First-principles data

When Sr3SnS4 [Pmm2] (at 6 GPa) is calculated with PET-MAD-S 1.6 (machine-learned potential), the volume is 25 Å³/atom.
We ran PET-MAD-S 1.6 (machine-learned potential) on In2GeS [I-42d, no. 122] and found that its lowest optical phonon at the zone centre (negative if imaginary) is 34.37 cm⁻¹.
When AlGa3PAsSb2 [Pm, no. 6] is calculated with DFT-PBEsol, the longitudinal speed of sound in a polycrystal is 4.731 km/s, the transverse speed of sound in a polycrystal is 2.695 km/s and the elastic Debye temperature is 305.5 K.
When LaZn3Al [I4mm, no. 107] is calculated with WC, the density of states within about 0.2 eV of the Fermi level is 0.443 states/eV per atom.
When ordered Ge0.625Si0.375 [R3m, no. 160] (+2.4% [11-20] uniaxial strain, lateral dimensions fixed) is calculated with GFN1-xTB (tight binding) (remark: without LO-TO splitting), the top optical phonon is 319 cm-1.
When WP2 [Cmc21] (+4.5% shear strain between [010] and [100]) is calculated with DFT-PBEsol, the density of states within about 0.2 eV of the Fermi level is 0.180 states/eV per atom, the Drude plasma energy (mean over directions) is 2.285 eV, the resistivity times mean free path, ρλ (mean over directions) is 41.18 10⁻¹⁶ Ω m², the energy relative to the unstrained cell is 12.40 meV/atom and the shear stress is 6.088 GPa.
We ran DFT (LDA) on HfPd5Al [P4/mmm, no. 123] and found that its energy of formation is -0.8 eV/atom.
When KNa2VO4 [I-42m, no. 121] (under 2.5 GPa) is calculated with LDA+U, the volume is 13 Å³/atom.
We ran vdW-DF-cx on TiHf2Ga [P4/mmm] (remark: doubtful: it includes the strain energy of another functional's geometry) and found that its energy of formation is -0.3 eV/atom.
When BaTaNbF6 [P312, no. 149] is calculated with optPBE-vdW, the volume is 15 Å³/atom.
We ran LMBJ on SrCd2O3 [Immm, no. 71] and found that its calculated band gap is 1.8 eV.
When Hf2SiGe [Amm2] is calculated with LAK, the density of states within about 0.2 eV of the Fermi level is 0.261 states/eV per atom.
We ran TPSSh on Sb2Te3 [C2/m, no. 12] and found that its calculated band gap is 0.5 eV. In experiments on Sb2Te3 (R-3m), the band gap is 0.28 eV.
We ran DFT-PBEsol on Ca6ZrSe8 [Fm-3m, no. 225] ((111) biaxial strain, ε∥ = +2.4%, ε⊥ = 0) and found that its lowest optical phonon at the zone centre (negative if imaginary) is 71.90 cm⁻¹, its mean electronic relative permittivity is 6.037, its long-wavelength refractive index (mean over directions) is 2.457 and its birefringence (extraordinary less ordinary index) is 0.000.
When TiPtS2Se2 [P3m1, no. 156] (uniaxial strain ∥ [1-100]: -3%) is calculated with LDA (VWN), the calculated band gap is 0.0 eV.
When Ru5Pt [P-6m2, no. 187] is calculated with MACE-MPA-0 (machine-learned potential), the lowest optical phonon at the zone centre (negative if imaginary) is 68.75 cm⁻¹.
When GaAlPSb [I2_12_12_1, no. 24] is calculated with r2SCAN+SOC, the energy of formation is -0.4 eV/atom.
When Fe5Ni3 [R32, no. 155] is calculated with DFT-PBEsol, the net moment is 1.9 μB/atom. In the lab, Fe0.625Ni0.375 (alloy) shows a saturation moment per atom of 1.914 μB (2 K, mean moment, mainly fcc).
When MgZn3Ge4As8 [P1, no. 1] is calculated with HISS, the mean electron mass is 0.10 m_e.
When L12 TaRh3 [Pm-3m] is calculated with WC, the density of states within about 0.2 eV of the Fermi level is 0.530 states/eV per atom and the mean Fermi velocity is 5.324 10⁵ m/s.
When TiPtPd2 [P4/mmm, no. 123] is calculated with WC, the calculated band gap is 0.0 eV.
We ran DFT-HSE06 on BeZn3Se4 [P3m1] and found that its calculated band gap is 2.9 eV.
We ran HISS on ordered Nb3Mo0.5W1.5 [Amm2, no. 38] and found that its calculated band gap is 0.0 eV.
We ran HSE12s on In2SSe2 [Cm] and found that its volume is 29 Å³/atom.
When AgInSnTe3Se [P1, no. 1] is calculated with rev-vdW-DF2, the calculated band gap is 0.4 eV.
When Yb2AgRu3Si4 [C222, no. 21] is calculated with TPSS (remark: doubtful: it includes the strain energy of another functional's geometry), the energy of formation is -0.6 eV/atom.
When 1T-HfSe2 [P-3m1, no. 164] (+2% [0001] uniaxial strain, lateral dimensions fixed) is calculated with sX-LDA, the calculated band gap is 0.8 eV. In the lab, unstrained HfSe2 (P-3m1) shows a band gap of 1.13 eV.
We ran PET-OMAD-S (machine-learned potential) on MgPb2S2Se [I4/mmm] (remark: without LO-TO splitting) and found that its top optical phonon is 264 cm-1.
When Ag2ZnPbSe4 [I-42m, no. 121] (under 3 GPa) is calculated with PBEsol+D3(BJ), the density of states within about 0.2 eV of the Fermi level is 0.264 states/eV per atom.
When CsIn5Bi2 [P3m1, no. 156] is calculated with DFT-r2SCAN (remark: without LO-TO splitting), the top optical phonon is 168 cm-1.
When MoNi [P4/mmm, no. 123] is calculated with DFT (LDA), the elastic constant C13 is 233.8 GPa, the elastic constant C33 is 344.6 GPa, the elastic constant C44 is 160.5 GPa, the Drude plasma energy (mean over directions) is 7.136 eV, the Drude plasma energy (in the basal plane) is 7.658 eV and the Drude plasma energy (along c) is 5.955 eV.
When Ba3Y [Cmmm] is calculated with HISS (remark: without LO-TO splitting), the top optical phonon is 102 cm-1.